First-principles data

ZnAl2Te4 in #82 by HSEsol => average volume per atom 29.9 A^3/atom
Pt2PdSi in #62 by DFT (PBE) => heat of formation -0.55 eV per atom
Sc2Au in #62 by r2SCAN meta-GGA => mass per unit volume 7.47 g/cc, cohesive energy per atom 4.54 eV per atom, Fermi-level density of states 0.57 per eV per atom
tetragonal spinel CuRh2O4 by r2SCAN meta-GGA => heat of formation -0.85 eV per atom
Cs5PtAu3 in #41 by HSE06 hybrid DFT => theoretical Eg^dir 1.95 eV
FeAlRh2O6 in P-6m2 by PBE+U => average volume per atom 10.7 A^3/atom
CsCdBSe3 in Aem2 by r2SCAN meta-GGA => mass per unit volume 4.28 g/cc, formation energy ΔEcp relative to the most competing phases 59 meV per atom
NaCuVF6 in #7 by r2SCAN meta-GGA => maximum local magnetic moment 1.33 Bohr magnetons, magnetization 0.11 T, energy of the lowest non-ferromagnetic order relative to the ferromagnetic state -74.9 meV per magnetic atom
ZrNBr in R-3m by vdW-DF3-opt2 => average volume per atom 18.6 A^3/atom [observed: ZrNBr (Pmmn): volume = 21.37 Å³/atom (diffraction)]
TlOF in #29 by r2SCAN meta-GGA => net magnetization 0.00 Bohr magnetons per atom
orthorhombic FeV2O4 by r²SCAN+U => mass per unit volume 4.85 g/cc, formation energy ΔEcp relative to the most competing phases -38 meV per atom [observed: FeV2O4 (spinel, Fd-3m): density = 4.89 g/cm³ (X-ray density)]
Fe4MoO8 in #186 by r²SCAN+U => mass per unit volume 5.14 g/cc, formation energy ΔEcp relative to the most competing phases 60 meV per atom
Gd3ScS6 in #31 by DFT (PBE) => mass per unit volume 5.55 g/cc, formation energy ΔEcp relative to the most competing phases 33 meV per atom, cohesive energy per atom 5.38 eV per atom
Rb2KFeF6 in Fm-3m, bands: r2scan by r2SCAN meta-GGA => bandwidth W of the frontier d manifold 2.57 eV, maximum hopping amplitude t_max of the frontier d bands 0.018 eV, on-site energy spread within the frontier d manifold 2.45 eV
CsBeF3 in Pnma by r2SCAN meta-GGA => theoretical electronic band gap 7.66 eV
Cd2As3I in #15 by r2SCAN meta-GGA => mass per unit volume 5.86 g/cc, formation energy ΔEcp relative to the most competing phases -11 meV per atom, cohesive energy per atom 2.31 eV per atom
La2TeI2 in R-3m by r²SCAN+rVV10 => mass per unit volume 5.73 g/cc, cohesive energy per atom 4.48 eV per atom, Fermi-level density of states 0.22 per eV per atom
AlCl3 in #12 by r²SCAN+D4 => heat of formation -1.83 eV per atom [observed: formation enthalpy = -705.5 kJ/mol (298 K, Kubaschewski thermochemical tables)]
LiBO2 in Cmc21 by DFT (PBEsol) => mass per unit volume 2.15 g/cc [observed: LiBO2 (P21/c): density = 2.223 g/cm³ (298 K)]
KCuZnF6 in #216 by r2SCAN meta-GGA => net magnetization 0.00 Bohr magnetons per atom
NaCdSb in Pnma by HSEsol => theoretical electronic band gap 0.63 eV
Rb2PbO3 in Cmc21 by r2SCAN meta-GGA => ε_elec from r2SCAN 3.45
Mg4Ir4BP in #5, spin polarisation off by r2SCAN meta-GGA => mass per unit volume 9.41 g/cc, cohesive energy per atom 5.06 eV per atom, Fermi-level density of states 0.181 per eV per atom
RbLi2YF6 in #26 by r2SCAN meta-GGA => mass per unit volume 3.75 g/cc, cohesive energy per atom 4.95 eV per atom
KPt2Bi in #194 by r2SCAN meta-GGA => net magnetization 0.00 Bohr magnetons per atom
Zr3Te4Cl4 in #156 by HSE06 hybrid DFT => theoretical electronic band gap 1.01 eV
RbSbAsF7 in #4 by HSE06 hybrid DFT => theoretical electronic band gap 5.94 eV
La3Au3As4 in #220 by HSE06 hybrid DFT => theoretical electronic band gap 1.26 eV
Ni2SnS4 in Cmmm by r2SCAN meta-GGA => average volume per atom 17.6 A^3/atom
La2CuSbS5 in #46 by HSE06 hybrid DFT => theoretical electronic band gap 2.01 eV [observed: band gap = 2.06 eV]
AgAu3O4 in #12 by HSE06 hybrid DFT => theoretical electronic band gap 1.28 eV
LuBiCl6 in #148 by HSE06 hybrid DFT => theoretical Eg^dir 4.77 eV